Simulation summary

Task: estimate the PBE+D3 result for layered hexagonal AlN(101̄0) surface [P6₃/mmc, #194] (8.6 Å thin film).
Answer: IP 4.75 eV
As measured, AlN (P63mc) has an ionisation energy of 9.5 eV (air-exposed epitaxial film, unchanged after sputter and anneal, synchrotron ARUPS).

Q: What does r2SCAN give for Y₃InGa₂N₆ [Cm, #8]?
A: The atomic volume is 12.7 A^3/atom.

Q: What does PBEsol give for Co(111) surface [Fm3̄m, #225] (16.0 Å thin film)?
A: The magnetic moment per atom is 1.64 Bohr magnetons per atom.

Q: What does r2SCAN give for beta-AlGaO₃?
A: The calculated energy gap is 3.97 eV.
When AlGaO3 (alloy, R-3c) is measured, the band gap is 6.45 eV (film, XPS energy-loss onset).

Task: estimate the PW91 result for KAgBr₂ [P3̄m1, #164].
Answer: formation energy -1.18 eV per atom

Q: What does PBE give for the point defect Si_{P} in In₃Ga₃P₂As₄ [P2, #3] (1 of 4 replaced)?
A: The cell length a is 5.870 angstrom, the b is 5.939 angstrom, the c-axis lattice parameter is 9.292 angstrom, the average distance from the dopant site to its 4 nearest neighbors is 2.508 angstrom and the change in cell volume per atom is 0.434 %.

Q: What does PBE give for the point defect Se_{Te} in trirutile Fe₂TeO₆ (1 of 4 replaced) (remark: not the ground state)?
A: The ΔE_sub is 1.80 eV.

Q: What does vdW-DF-C09 give for a neutral S vacancy (site 1 of 2) in TaS2 [R-3m] (24-atom cell, S-rich) (remark: doubtful: it includes the strain energy of another functional's geometry)?
A: The formation energy is 3.70 eV.

Task: estimate the PBEsol result for Zr₂InN₃ [Immm, #71].
Answer: calculated energy gap 0.00 eV

Task: estimate the TPSS result for Y₃BiO₄SeS [Amm2, #38] (remark: doubtful: it includes the strain energy of another functional's geometry).
Answer: enthalpy of mixing ΔH_mix from the Amm2 end members Y₃BiO₄Se₂ and Y₃BiO₄S₂ 2.812 meV per atom

Q: What does MACE-MPA-0 (machine-learned potential) give for cristobalite-like BPO₄?
A: The formation energy is -2.48 eV per atom.

Q: What does r2SCAN give for LuGaO₃(001) surface [C2/m, #12] (6.0 Å thin film)?
A: The surface energy γ is 1.55 J m⁻².

Q: What does PBEsol give for the (100) surface of HfGeO4 [I-4m2] (7.7 Å film)?
A: The calculated energy gap is 2.75 eV.

Q: What does PET-OMAD-S (machine-learned potential) give for CuAu-ordered GaAs₀.₅P₀.₅?
A: The Θ_D (elastic) is 349.2 K.

Task: estimate the PBEsol result for the neutral point defect Hf_{Zr} (site 1 of 2) in ordered Hf₀.₂₅Zr₀.₇₅O₂ [Amm2, #38] (supercell size: 24 atoms).
Answer: average displacement of first-nearest-neighbor atoms away from the defect site -0.007 angstrom and greatest distance moved by any host atom 0.010 angstrom

Task: estimate the PBEsol result for Al3InPAs2Sb [Amm2].
Answer: atomic volume 19.8 A^3/atom

Q: What does PBEsol give for NiAs-type NiBi(101̄0) surface (10.7 Å thin film)?
A: The surface energy γ is 0.87 J m⁻².

Task: estimate the PBE result for In₂Ga₃AlP₆ [C2, #5].
Answer: formation energy -0.38 eV per atom

Task: estimate the PBE+D3(BJ) result for NbW₃S₃Se₅ [Pm, #6].
Answer: formation energy -0.76 eV per atom

Q: What does PET-MAD-S 1.6 (machine-learned potential) give for ordered TlCl₀.₅Br₀.₅(112̄0) surface [R3̄m, #166] (6.8 Å thin film)?
A: The surface energy γ is 0.23 J m⁻².

Q: What does PBE+D3(BJ) give for Ga₃P₃H₂ [R3m, #160]?
A: The atomic volume is 17.2 A^3/atom.

Q: What does rev-vdW-DF2 give for orthorhombic SnS [Pnma, #62]?
A: The atomic volume is 24.6 A^3/atom.
When SnS (Pnma) is measured, the volume is 24.31 Å³/atom (diffraction).

Task: estimate the RPBE result for ordered Sn₀.₅Si₀.₅C [P6₃mc, #186].
Answer: hole effective mass (harmonic mean over directions) 0.477 mₑ

Q: What does r2SCAN+D3(BJ) give for Ga₃BNP₃ [Amm2, #38]?
A: The formation energy is -0.38 eV per atom.

Task: estimate the PBE result for the (010) surface of GeSc2SeTe3 [Imm2] (8.8 Å film).
Answer: electron affinity 4.08 eV

Task: estimate the HSE06@PBE result for ordered InTe₀.₅S₀.₅ [Cm, #8] (remark: doubtful: a single step from semilocal orbitals may not be sound here).
Answer: calculated energy gap 0.19 eV

Task: estimate the HSE06@PBE result for the (100) surface of K2MgCl4 [I4/mmm] (4.9 Å film).
Answer: IP 7.51 eV

Q: What does PBE give for Ga₂NP [R3m, #160]?
A: The cell length a is 3.561 angstrom, the c-axis lattice parameter is 17.66 angstrom, the D_calc is 4.737 g/cc, the ⟨d_NN⟩ is 2.089 angstrom and the smallest interatomic separation is 1.974 angstrom.

Q: What does r2SCAN give for a neutral Ga vacancy (site 2 of 2) in Sc3InGa2N6 [Cm] (24-atom cell, from the pure elements)?
A: The formation energy is 6.34 eV.

Q: What does SevenNet-0+D3(BJ) (machine-learned potential) give for SiCO₄(110) surface [C222₁, #20] (4.5 Å thin film)?
A: The surface energy γ is 0.62 J m⁻².

Task: estimate the LDA result for the (100) surface of SnSiO4 [P-421m] (4.5 Å film) (remark: doubtful: it includes the strain energy of another functional's geometry).
Answer: surface energy γ 0.94 J m⁻²

Task: estimate the PBEsol result for Al₂CTe(112̄0) surface [R3m, #160] (12.7 Å thin film).
Answer: electron affinity 4.12 eV